DFT results

rhombohedral Mn3S2Te2Zn (No. 160) by r²SCAN (remark: not the ground state) -> volume 26.2 Å^3/atom
TiPd3Si8 (Pm-3m) by MS-B86bl -> volume 16.5 Å^3/atom
Ag2CuAsTe4 (I-4), +2% biaxial strain in the (110) plane by GGA-PBEsol -> volume 29.3 Å^3/atom
rhombohedral Rh (rhodium metal) (No. 166) by PET-OMAD-S (machine-learned potential) -> volume 13.5 Å^3/atom; vs expt.: Rh (Fm-3m): volume = 13.75 Å³/atom (diffraction)